{"formula": "KSc2CuO4", "sg": "C2/m", "case": "pressure: 8 GPa", "xc": "PBE", "atomic volume [Å³ per atom]": 12.7}
{"formula": "CdTiO2S", "sg": "P4/mmm", "xc": "LDA", "mean density of states in a window of roughly ±0.2 eV centred on EF [states/eV per atom]": 0.142}
{"formula": "Fe3PtNi8", "sg": "Pmmm", "case": "-3% (001) biaxial strain", "xc": "PBEsol", "longest Pt–neighbour distance in the first coordination sphere [angstrom]": 2.582, "strain component in the direction normal to (001) [%]": 3.438}
{"formula": "RuNi2Si6", "sg": "P-3m1", "case": "+0.8% (0001) biaxial strain", "xc": "PBEsol", "strain component in the direction normal to (0001) [%]": -0.571}
{"formula": "Fe3Ni5", "sg": "Pm", "xc": "PBEsol", "ρ_calc [g/cm³]": 8.946, "mean nearest-neighbor separation [angstrom]": 2.446, "unit-cell parameter a [angstrom]": 4.274, "b-axis lattice constant [angstrom]": 2.469, "unit-cell parameter c [angstrom]": 8.240, "β (conventional cell) [°]": 100.3}
{"formula": "RuNbO4", "sg": "Cmmm", "xc": "PBE", "magnetic moment [Bohr magnetons per atom]": 0.17}
{"formula": "CaNiSi2O6", "sg": "C2/c", "xc": "WC", "maximum local spin moment [Bohr magnetons]": 1.603}
{"formula": "ErNb", "sg": "P-6m2", "xc": "PET-OMat-S (machine-learned potential)", "isotropic shear modulus μ (Hill approximation) [GPa]": 28.46, "polycrystalline Young's modulus (Hill) [GPa]": 76.54, "single-crystal elastic constant C11 [GPa]": 109.3, "single-crystal elastic constant C12 [GPa]": 63.17, "single-crystal elastic constant C13 [GPa]": 59.75, "single-crystal elastic constant C33 [GPa]": 167.4}
{"formula": "rhombohedral perovskite cesium germanium bromide", "case": "+2% (0001) biaxial strain", "xc": "GLLB-SC", "calculated Eg^dir [eV]": 2.661}
{"formula": "Sn2SiGeSe8", "case": "freestanding sheet", "xc": "LDA", "E_vac − E_VBM [eV]": 5.81}
{"formula": "AgTe", "sg": "F-43m", "experiment": "AgTe (Pnma): volume = 25.74 Å³/atom (diffraction)", "xc": "PET-OMat-S (machine-learned potential)", "atomic volume [Å³ per atom]": 31.8}
{"formula": "Zr3TiO8", "sg": "Pmm2", "xc": "SCAN", "calculated Eg [eV]": 3.09}
{"formula": "CaMnAsBi", "sg": "I4/mmm", "case": "+4.5% (001) biaxial strain", "xc": "LDA", "magnetic moment [Bohr magnetons per atom]": 0.00}
{"formula": "WMoP2I2", "sg": "Pmc21", "case": "pressure: 4 GPa", "xc": "optB88-vdW", "mean density of states in a window of roughly ±0.4 eV centred on EF [states/eV per atom]": 0.595}
{"formula": "Hf2ZrVO8", "sg": "Cmmm", "xc": "PBEsol", "enthalpy of formation [eV/atom]": -3.21}
{"formula": "Y2ScInN4", "sg": "R-3m", "case": "+3% biaxial strain in the (10-10) plane, other dimensions held", "xc": "PBE", "orientationally averaged effective hole mass (harmonic average) [m_e]": 0.448, "E(ε) − E(0) [meV/atom]": 27.88, "half-trace of the in-plane stress tensor (compression negative) [GPa]": 10.48}